## ordered ZnS0.5Se0.5 (#122)
MACE-MPA-0 (machine-learned potential) results
mean atomic volume: 21.9 Å³ per atom

## TiZr5C6 (#12)
DFT-PBEsol results
mean atomic volume: 12.3 Å³ per atom

## Zn2SiO4 (#121)
DFT-PBEsol results
mean atomic volume: 12.3 Å³ per atom
measured: Zn2SiO4 (R-3): volume 12.52 Å³/atom (diffraction)

## VTaN (#8)
rev-vdW-DF2 results
mean atomic volume: 11.9 Å³ per atom

## Be3HgS4 (P-43m)
PET-MAD-S 1.6 (machine-learned potential) results
mean atomic volume: 17.0 Å³ per atom

## CuPN2 (#43)
DFT-PBEsol results
remark: doubtful: it relaxed to a cell whose proportions differ from the given one's by over 8%
mean atomic volume: 9.5 Å³ per atom

## NbScO4 (#12)
DFT-PBEsol results
mean atomic volume: 13.6 Å³ per atom

## Lu3YS3O4 (#38)
MACE-MPA-0 (machine-learned potential) results
mean atomic volume: 16.3 Å³ per atom

## CdNi6Mn (#123)
DFT-PBEsol results
mean atomic volume: 11.6 Å³ per atom

## Ni2AgSb4 (C2/m)
DFT-HSE06 results
remark: doubtful: it relaxed to a cell whose proportions differ from the given one's by over 8%
mean atomic volume: 22.1 Å³ per atom

## SnCuBa (#12)
DFT-PBEsol results
mean atomic volume: 28.3 Å³ per atom

## ordered Hf0.25Zr0.75Se2 (#166)
r²SCAN+D3(BJ) results
mean atomic volume: 26.1 Å³ per atom

## AlNi2TaGe2 (#107)
BEEF-vdW results
mean atomic volume: 14.1 Å³ per atom

## Zr2Hf2S3O3 (#8)
MACE-MPA-0 (machine-learned potential) results
mean atomic volume: 15.8 Å³ per atom

## Ni5SiAs (P4/mmm)
SevenNet-0 (machine-learned potential) results
mean atomic volume: 11.9 Å³ per atom

## AlTaZrC (#186)
PET-MAD-S 1.6 (machine-learned potential) results
mean atomic volume: 15.7 Å³ per atom

## BaIrSnGe (P4/nmm)
DFT-r2SCAN results
mean atomic volume: 27.1 Å³ per atom

## CoPd (P-6m2)
TPSS results
mean atomic volume: 13.0 Å³ per atom

## In2Te5 (C2/m)
PET-OMAD-S+D3(BJ) (machine-learned potential) results
mean atomic volume: 30.4 Å³ per atom
measured: In2Te5 (C2/c): volume 35.19 Å³/atom (diffraction)

## CuAgBa2 (#11)
DFT-r2SCAN results
mean atomic volume: 34.7 Å³ per atom

## GaCuPd (#107)
WC results
mean atomic volume: 13.5 Å³ per atom

## ordered InTa0.5Nb0.5O4 (#3)
DFT-r2SCAN results
mean atomic volume: 12.1 Å³ per atom

## Cu2Ir (#164)
DFT-PBEsol results
mean atomic volume: 12.5 Å³ per atom

## Al3ScTe6 (#146)
DFT-r2SCAN results
mean atomic volume: 28.1 Å³ per atom